r²SCAN gives a two-dimensional crystal of scandium(III) telluride (+2% uniaxial strain along the shortest lattice vector) a softest optical mode frequency at q = 0 (negative if unstable) of 44.58 cm⁻¹.
SevenNet-l3i5 (machine-learned potential) gives scandium aluminate in R3, #146 a softest optical mode frequency at q = 0 (negative if unstable) of 191.5 cm⁻¹.
PET-OMat-S+D3(BJ) (machine-learned potential) gives Ag2K2SeTe in P4mm, #99 (uniaxially strained by +2.4% along [001], zero transverse strain) a softest optical mode frequency at q = 0 (negative if unstable) of 33.92 cm⁻¹.
r²SCAN gives γ-titanium monohydride in P42/mmc, #131 ((001)-plane biaxial strain: +1.2%) a softest optical mode frequency at q = 0 (negative if unstable) of 203.7 cm⁻¹.
PET-OMat-S+D3(BJ) (machine-learned potential) gives alumina in C2/m, #12 (at the lattice parameters of Ga2O3) a softest optical mode frequency at q = 0 (negative if unstable) of 159.0 cm⁻¹.
PET-MAD-S 1.6 (machine-learned potential) gives PbGeSi4 in P3m1, #156 a softest optical mode frequency at q = 0 (negative if unstable) of 50.50 cm⁻¹.
GGA-PBE gives tin antimonide in P4/mmm, #123 (uniaxially strained by +1.5% along [110], zero transverse strain) a softest optical mode frequency at q = 0 (negative if unstable) of 17.81 cm⁻¹.
DFT-LDA predicts that PdNa2C2 in P-3m1, #164 has a softest optical mode frequency at q = 0 (negative if unstable) of 94.07 cm⁻¹.
GGA-PBEsol predicts that AlGaN2 in P3m1, #156 (-1% [0001] uniaxial strain) has a softest optical mode frequency at q = 0 (negative if unstable) of 117.5 cm⁻¹, an average electronic part of the relative permittivity of 5.111, a directionally averaged long-wavelength refractive index of 2.261 and an optical anisotropy Δn (n_e − n_o) of 0.031. Measurements on Al0.5Ga0.5N (alloy, P63mc) find an electronic permittivity of 4.4 (film, in the basal plane, infrared ellipsometry).
r²SCAN gives alpha-Ti in P63/mmc (+1.5% biaxial strain in the (0001) plane, other dimensions held) a softest optical mode frequency at q = 0 (negative if unstable) of 149.8 cm⁻¹.
GFN1-xTB (tight binding) predicts that In2AsP in P-4m2, #115 (-1% [001] uniaxial strain) has a softest optical mode frequency at q = 0 (negative if unstable) of 32.12 cm⁻¹.
r²SCAN+D4 gives gamma-silicon nitride in Fd-3m, #227 a softest optical mode frequency at q = 0 (negative if unstable) of 321.2 cm⁻¹ and an average electronic part of the relative permittivity of 4.886. When Si3N4 (amorphous) is measured, the electronic permittivity is 3.8.
GGA-PBEsol gives zinc disulfide in Pa-3, #205 a softest optical mode frequency at q = 0 (negative if unstable) of 74.52 cm⁻¹.
GGA-PBEsol gives Al3ScC3 in P63/mmc, #194 ((0001)-plane biaxial strain: +2.25%) a softest optical mode frequency at q = 0 (negative if unstable) of -34.83 cm⁻¹.
GGA-PBEsol gives HfZnO3 in R3c, #161 a softest optical mode frequency at q = 0 (negative if unstable) of 84.10 cm⁻¹, an average electronic part of the relative permittivity of 4.762, a directionally averaged long-wavelength refractive index of 2.182 and an optical anisotropy Δn (n_e − n_o) of -0.027.
GGA-PBEsol gives a two-dimensional crystal of bismuth sulfide (isotropic in-plane strain of -2%) a softest optical mode frequency at q = 0 (negative if unstable) of 36.59 cm⁻¹.
GGA-PBEsol predicts that WMo2Si6 in C222 (-3% uniaxial strain along [010]) has a softest optical mode frequency at q = 0 (negative if unstable) of 171.7 cm⁻¹.
PET-OMat-S+D3(BJ) (machine-learned potential) predicts that MoWSe3Te in P3m1, #156 has a softest optical mode frequency at q = 0 (negative if unstable) of 25.03 cm⁻¹.
AM05 gives Al2Ru in Fddd, #70 (+2% [100] uniaxial strain) a softest optical mode frequency at q = 0 (negative if unstable) of 121.6 cm⁻¹.
GGA-PBEsol predicts that HgNaP in P4/nmm, #129 has a softest optical mode frequency at q = 0 (negative if unstable) of -46.44 cm⁻¹.
GGA-PBE predicts that GaInPAs in R3m, #160 has a softest optical mode frequency at q = 0 (negative if unstable) of 55.52 cm⁻¹.
GGA-PBEsol gives ScYN2 in C2/m, #12 (+1.6% [100] uniaxial strain) a softest optical mode frequency at q = 0 (negative if unstable) of 114.3 cm⁻¹.
Tersoff (force field) predicts that Ge5Si7 in Cm, #8 has a softest optical mode frequency at q = 0 (negative if unstable) of 109.0 cm⁻¹.
r²SCAN predicts that InTaS2 in P63/mmc, #194 has a softest optical mode frequency at q = 0 (negative if unstable) of 16.44 cm⁻¹.